{"compound": "ZrNi2Al", "space_group": "P6_3/mmc", "method": "MACE-MPA-0 (machine-learned potential)", "ΔE_f [eV atom⁻¹]": -0.64}
{"compound": "CuSbS", "space_group": "C2/m", "system": "at 3 gigapascals", "method": "WC", "density of states N(E) averaged over approximately E_F ± 0.2 eV [states/eV per atom]": 0.625}
{"compound": "trigonal Mg3Sb2", "system": "+1% axial strain in the [0001] direction", "method": "r2SCAN", "energy relative to the unstrained structure [meV per atom]": 0.638, "stress along the uniaxial loading direction (positive for tension) [GPa]": 0.787}
{"compound": "CdMg5S4Te2", "space_group": "P3m1", "method": "PBEsol", "remark": "doubtful", "mean high-frequency relative permittivity": 5.109, "direction-averaged n(0)": 2.260}
{"compound": "BaSnS2", "space_group": "Pm", "method": "r2SCAN", "atomic volume [Å3/atom]": 28.5, "expt.": "BaSnS2 (P21/c): volume = 28.57 Å³/atom (diffraction)"}
{"compound": "Y3InN", "space_group": "Pm-3m", "system": "(001) in-plane biaxial strain of +1.5%", "method": "PBEsol", "ρλ along the c-axis [10⁻¹⁶ Ω m²]": 24.00, "energy relative to the unstrained structure [meV per atom]": 6.316, "mean in-plane normal stress in the tension-positive convention [GPa]": 3.005}
{"compound": "HfTaMo2C4", "space_group": "Cmmm", "method": "r²SCAN+SOC", "ΔE_f [eV atom⁻¹]": -0.42}
{"compound": "CdZnSnSe4", "space_group": "I-4", "system": "(001) in-plane biaxial strain of +1%", "method": "r2SCAN", "remark": "without LO-TO splitting", "maximum zone-center phonon frequency (no LO-TO splitting) [cm-1]": 239}
{"compound": "LaHgHfAs3", "space_group": "P21/m", "method": "optB88-vdW", "ΔE_f [eV atom⁻¹]": -0.84}
{"compound": "Cs2NaAlF6", "space_group": "Fm-3m", "method": "vdW-DF-cx", "remark": "doubtful: it includes the strain energy of another functional's geometry", "ΔE_f [eV atom⁻¹]": -3.25}
{"compound": "CaGe2Si2", "space_group": "P6_3/mmc", "method": "PBEsol", "remark": "without LO-TO splitting", "maximum zone-center phonon frequency (no LO-TO splitting) [cm-1]": 321}
{"compound": "Ru", "space_group": "Pm-3n", "method": "r2SCAN", "density [g cm⁻³]": 12.06, "mean NN distance [Å]": 2.476, "lattice parameter a [Å]": 4.810, "mean first-shell distance at the Ru site [Å]": 2.771, "expt.": "Ru (hcp, P63/mmc): density = 12.41 g/cm³ (298 K)"}
{"compound": "CaAg2SiS3Se", "space_group": "P1", "method": "r2SCAN", "ΔE_f [eV atom⁻¹]": -0.93}
{"compound": "PtAg", "space_group": "Pm-3m", "method": "BEEF-vdW", "remark": "without LO-TO splitting", "maximum zone-center phonon frequency (no LO-TO splitting) [cm-1]": 160}
{"compound": "NaAgZnSnS4", "space_group": "I-4", "method": "B3LYP", "calculated bandgap [eV]": 2.19}
{"compound": "Z-phase TaCrN", "space_group": "P4/nmm", "system": "+1% biaxial strain in the (100) plane, other dimensions held", "method": "HSE06", "calculated bandgap [eV]": 0.00}
{"compound": "TaRuBi", "space_group": "F-43m", "method": "PBEsol", "ΔE_f [eV atom⁻¹]": 0.01}
{"compound": "K2SnHfSe4", "space_group": "P2/m", "method": "r2SCAN", "atomic volume [Å3/atom]": 28.2}
{"compound": "Sn3S5Te", "space_group": "P31m", "method": "LDA", "remark": "doubtful", "hole effective mass m_h* harmonically averaged over directions [m_e]": 0.716}
{"compound": "NbPt2", "space_group": "Fd-3m", "system": "fixed NbCo2 cell", "method": "PBEsol", "remark": "without LO-TO splitting", "maximum zone-center phonon frequency (no LO-TO splitting) [cm-1]": 511}
{"compound": "rosiaite-type MnSb2O6", "method": "HSE06", "maximum atom-resolved spin moment [μ_B]": 4.552, "expt.": "MnSb2O6 (P321): ordered moment = 4.12 μB (for Mn, 6 K, neutron powder diffraction)"}
{"compound": "Mg2SnZn2Te5", "space_group": "Imm2", "method": "r²SCAN+SOC", "atomic volume [Å3/atom]": 33.7}
{"compound": "PtCuAgSb", "space_group": "F-43m", "method": "HISS+SOC", "atomic volume [Å3/atom]": 16.8}
{"compound": "LiYCl4", "space_group": "C2/m", "method": "HSE06+D3", "calculated bandgap [eV]": 5.21}